Simulation summary

crystal, space group, case, theory, remark, result, experimental value
rhombohedral La3SrRb3Se7, R3m, -, r²SCAN+rVV10, -, formation enthalpy -2.10 eV per atom, -
hcp Ga, P63/mmc, -, r²SCAN, -, mean atomic volume 18.0 Å³/atom, "Ga (Cmcm): volume = 18.68 Å³/atom (257 K, diffraction)"
TiNbTe2Se2, P2/m, -, r²SCAN+rVV10, -, mean atomic volume 24.6 Å³/atom, -
cubic AlCoF6, Fm-3m, -, PBE, -, density ρ 3.12 g/cm^3; E_hull (compound itself excluded from the hull) 52 meV per atom; cohesion energy 4.52 eV per atom, -
tetragonal Tl3Cl5, P-42m, -, r²SCAN+rVV10, -, density ρ 4.44 g/cm^3; E_hull (compound itself excluded from the hull) 145 meV per atom; cohesion energy 2.67 eV per atom, -
Ba2SrPb2O7, Cc, -, r²SCAN, -, density ρ 7.44 g/cm^3; E_hull (compound itself excluded from the hull) 14 meV per atom; cohesion energy 4.71 eV per atom, -
monoclinic SnBa4TeS4, P21/m, -, r²SCAN, -, net spin moment 0.00 μB per atom, -
orthorhombic BeNa2F4, Fddd, -, PBE, -, mean atomic volume 12.6 Å³/atom, BeNa2F4 (P21/c): volume = 12.51 Å³/atom (diffraction)
tetragonal Bi2LaO4I, P4/mmm, ISPIN = 1, PBE, -, calculated lowest direct bandgap 1.58 eV, -
NaSbO3, Fd-3m, -, r²SCAN+rVV10, -, net spin moment 0.00 μB per atom, -
monoclinic Gd3N2Br3, P21/m, -, r²SCAN+rVV10, -, mean atomic volume 23.7 Å³/atom, -
orthorhombic MgScSi, Cmcm, -, r²SCAN, -, formation enthalpy -0.44 eV per atom, -
Rb2PdI2Br4, I4/mmm, -, r²SCAN+rVV10, -, mean atomic volume 33.2 Å³/atom, volume = 35.45 Å³/atom (diffraction)
orthorhombic Sc2PbS4, Pnma, -, HSEsol, -, mean atomic volume 21.0 Å³/atom, volume = 21.40 Å³/atom (diffraction)
rhombohedral Ni2Co9Fe6Y2, R-3m, -, r²SCAN, -, formation enthalpy -0.08 eV per atom, -
trigonal KAlBO3F, P321, -, r²SCAN, -, mean atomic volume 13.6 Å³/atom, -
monoclinic HfAg2Tl2Se4, C2/m, -, HSE06, -, calculated lowest direct bandgap 1.22 eV, -
orthorhombic CrPt2Rb2S4, Fmmm, -, r²SCAN+rVV10, -, highest magnetic moment on any atom 3.22 Bohr magnetons; spontaneous magnetization 0.00 T; energy by which FM order is favored over the best competing order -56 meV per magnetic atom, -
orthorhombic (NH4)2B4O7·2H2O, Fdd2, -, r²SCAN+rVV10, -, formation enthalpy -1.46 eV per atom, -
tetragonal BiAc4O4Br, P4/mmm, -, r²SCANh, -, density ρ 8.40 g/cm^3; E_hull (compound itself excluded from the hull) 72 meV per atom, -
tetragonal Ga5CoLu, P4/mmm, -, r²SCAN, -, modulus of rigidity (G) 61 GPa; E 153 GPa, -
triclinic BeCu3I5, P1, -, HSE06, -, calculated bandgap 3.37 eV, -
KNa2P, Fm-3m, -, the Wannier-Mott model (on r²SCAN's masses and permittivity), -, calculated Eb of the optical-gap exciton 0.05 eV, -
hexagonal AgNaBrCl, P-6m2, -, HSEsol, -, calculated lowest direct bandgap 3.07 eV; density ρ 3.75 g/cm^3; E_hull (compound itself excluded from the hull) 50 meV per atom, -
tetragonal U2N2Te, I4/mmm, -, PBE, -, highest magnetic moment on any atom 1.52 Bohr magnetons; spontaneous magnetization 0.49 T; absolute spin polarisation at the Fermi level 100 %; energy by which FM order is favored over the best competing order 41 meV per magnetic atom, -
tetragonal RbTeF5, I4mm, -, PBE0, -, calculated bandgap 7.67 eV, -
orthorhombic Al5Pd3Ce, Cmcm, -, r²SCAN, the magnetic order is undecided, highest magnetic moment on any atom 1.07 Bohr magnetons; spontaneous magnetization 0.08 T; absolute spin polarisation at the Fermi level 11 %, -
orthorhombic Co3Mn3B2, Pmmm, -, r²SCAN, -, highest magnetic moment on any atom 3.41 Bohr magnetons; spontaneous magnetization 1.98 T; absolute spin polarisation at the Fermi level 7 %; energy by which FM order is favored over the best competing order 36 meV per magnetic atom, -
hexagonal RuK6As4, P63mc, -, r²SCAN, -, formation enthalpy -0.47 eV per atom, -
LaYMn2O6, R3, -, r²SCAN, -, formation enthalpy -2.98 eV per atom, -
Na2AgSb, Cmcm, -, r²SCAN, -, mean atomic volume 26.2 Å³/atom, volume = 26.50 Å³/atom (diffraction)
tetragonal Si, P42/ncm, -, r²SCAN, -, density ρ 2.24 g/cm^3; E_hull (compound itself excluded from the hull) 58 meV per atom; cohesion energy 4.61 eV per atom, "Si (Fd-3m): density = 2.33 g/cm³ (bulk), cohesive energy = 4.63 eV per atom (experimental)"